Simulation summary

Mg2TlGaI8 (Cmmm) / DFT (PBEsol) / ρ: 5.049 g cm⁻³ / average nearest-neighbor distance: 2.899 Å / a-axis length: 9.687 Å / unit-cell parameter b: 10.03 Å / c: 9.062 Å / mean distance d_avg of the 6 nearest atoms from the Ga site: 2.854 Å
In3P2Sb (C222_1) / DFT (PBEsol) / volume: 28.6 A^3/atom
beryllium cadmium mercury sulfide (BeCd2HgS4) (Pmm2) / GLLB-SC / calculated band gap: 2.08 eV
ordered ZnSe0.5Te0.5 (R3m), +3% strain along the [0001] axis, no transverse cell relaxation / GLLB-SC / calculated direct band gap: 0.910 eV [measured: unstrained ZnSe0.5Te0.5 (alloy, F-43m): band gap 2.12 eV]
cesium rubidium strontium chloride (CsRbSr2Cl6) (Amm2), ε_biax = +1% in the (001) plane / r2SCAN+rVV10 / calculated band gap: 5.86 eV
TiVN2 (Pmm2), +2% biaxial strain in the (010) plane, other dimensions held / DFT (r2SCAN) / average DOS within approximately ±0.2 eV of the Fermi level: 0.788 states/eV per atom / mean Fermi speed: 2.057 10⁵ m/s / half-trace of the in-plane stress tensor (compression negative): 14.77 GPa
tantalum tungsten carbide (Ta3WC4) (P2/m) / RPBE / average DOS within approximately ±0.4 eV of the Fermi level: 0.344 states/eV per atom
zinc telluride (ZnTe) (F-43m) / DFT (r2SCAN) / calculated direct band gap: 1.861 eV [measured: band gap 2.26 eV (cubic, 300 K)]
RuTiS4 (Cmmm), at 2.5 GPa / DFT (PBE) / average DOS within approximately ±0.2 eV of the Fermi level: 0.615 states/eV per atom
ordered InAs0.6Sb0.4 (I-4m2), ε_biax = -1.6% in the (001) plane / MACE-MPA-0 (machine-learned potential) / volume: 31.8 A^3/atom
Ta3NbN4O4 (Cm) / MACE-MPA-0 (machine-learned potential) / ΔEf: -1.96 eV atom⁻¹
MnTe (R-3m) / DFT (PBE) / maximum phonon frequency at Γ (simulation cell): 153.2 cm-1 / maximum spin magnetic moment on a single atom: 4.166 μ_B [measured: MnTe (P63/mmc): ordered moment 4.35 μB (single crystal, for Mn, single-crystal neutron diffraction at 90 K)]
hcp Ag (P63/mmc), +1.5% biaxial strain in the (0001) plane, other dimensions held / PET-OMat-S (machine-learned potential) (remark: without LO-TO splitting) / highest optical phonon frequency at Γ: 151 cm-1
CdO6PbS2 (Pm), +3% [001] uniaxial strain / DFT (LDA) / strain-induced change in total energy: 1.827 meV atom⁻¹ / uniaxial normal stress (compression negative): 1.488 GPa
Janus SSeSn (P3m1) / PET-OMAD-S+D3(BJ) (machine-learned potential) / C44: 15.89 GPa
half-Heusler CoSbTi (F-43m), -2.4% [110] uniaxial strain / optB88-vdW / calculated direct band gap: 1.612 eV
HIV (P6_3/mmc), under 2 GPa pressure / DFT (r2SCAN) / magnetic moment per atom: 1.00 Bohr magnetons per atom
cadmium zinc sulfide (CdZn5S6) (P3m1), ε_biax = +1% in the (0001) plane / PET-OMat-S (machine-learned potential) / volume: 21.4 A^3/atom
ordered Ge0.75Sn0.25 (P-3m1), ε_biax = +1.6% in the (0001) plane / DFT (PBE) / strain-induced change in total energy: 4.688 meV atom⁻¹ / half-trace of the in-plane stress tensor (compression negative): 1.816 GPa
BGe2Ta (R3m) / PET-OMat-S (machine-learned potential) (remark: without LO-TO splitting) / highest optical phonon frequency at Γ: 488 cm-1
CdZnS2 (P3m1) / DFT (PBEsol) / volume: 21.8 A^3/atom
AlAs3In4N2 (R3m) / DFT (PBE) / volume: 22.5 A^3/atom
tantalum molybdenum nitride (TaMo3N4) (P-3m1) / DFT (PBE) / ΔEf: -0.52 eV atom⁻¹
TaInS2 (P-6m2) / DFT (PBE) / average DOS within approximately ±0.2 eV of the Fermi level: 0.379 states/eV per atom / mean Fermi speed: 4.893 10⁵ m/s / arithmetic mean of the Voigt and Reuss shear moduli: 26.62 GPa / aggregate Young's modulus Y (VRH): 68.58 GPa / C11: 144.5 GPa / C12: 41.27 GPa